Computed values

Task: estimate the hybrid DFT (HSE06) result for rhombohedral bismuth sulphide (Bi$_2$S$_3$) (space group R$\bar{3}$c, No. 167).
Answer: computed band gap 1.74 eV
In the lab, Bi2S3 (orthorhombic, Pnma) shows a band gap of 1.3 eV.

Q: What does HISS give for tetragonal MgLiAgTiSe$_4$ (space group I$\bar{4}$, No. 82)?
A: The computed band gap is 2.63 eV.

Q: What does hybrid DFT (HSE06) give for Ag2Al (space group I4/mmm)?
A: The computed band gap is 0.00 eV.

Task: estimate the hybrid DFT (HSE06) result for orthorhombic Sc$_3$Sb$_2$Te (space group Immm, No. 71).
Answer: computed band gap 0.00 eV

Task: estimate the hybrid DFT (HSE06) result for monoclinic SrClI (space group C2/m, No. 12).
Answer: computed band gap 5.43 eV

Q: What does BLYP give for rhombohedral Mo$_2$CrMn$_3$ (space group R$\bar{3}$m, No. 166)?
A: The computed band gap is 0.00 eV.

Task: estimate the SG4 result for cubic NiLa$_3$O (space group Pm$\bar{3}$m, No. 221).
Answer: computed band gap 0.00 eV

Task: estimate the DFT-LDA result for Ag2GeTe2S (space group Cmc21) (at 2 GPa).
Answer: computed band gap 0.00 eV

Q: What does DFT-LDA give for trigonal InAuSb$_2$ (space group P3m1, No. 156) (lattice parameters set to InGaSb$_2$ values)?
A: The computed band gap is 0.00 eV.

Q: What does mBEEF give for tetragonal Pb$_3$ZrTi$_2$O$_9$ (space group P4mm, No. 99)?
A: The computed band gap is 2.30 eV.

Q: What does HSE12s give for tetragonal copper cadmium germanium selenide (+0.8% uniaxial strain parallel to [100])?
A: The computed band gap is 1.16 eV.
Experiment gives unstrained Cu2CdGeSe4 (tetragonal stannite, I-42m) a band gap of 1.2 eV (single crystal, 300 K, optical absorption).

Q: What does DFT (r2SCAN) give for HfSnPtSe5S (space group P1)?
A: The computed band gap is 1.11 eV.

Q: What does DFT-LDA give for CdScAsS (space group R3m)?
A: The computed band gap is 1.09 eV.

Task: estimate the OFR2 result for orthorhombic Au$_3$Al (space group Immm, No. 71).
Answer: computed band gap 0.00 eV

Task: estimate the hybrid DFT (HSE06) result for trigonal Li$_6$OTe$_2$ (space group P$\bar{3}$m1, No. 164).
Answer: computed band gap 2.38 eV

Q: What does M08-HX give for Ga4PAs2Sb (space group R3m) (on the lattice of In4PAs2Sb)?
A: The computed band gap is 1.39 eV.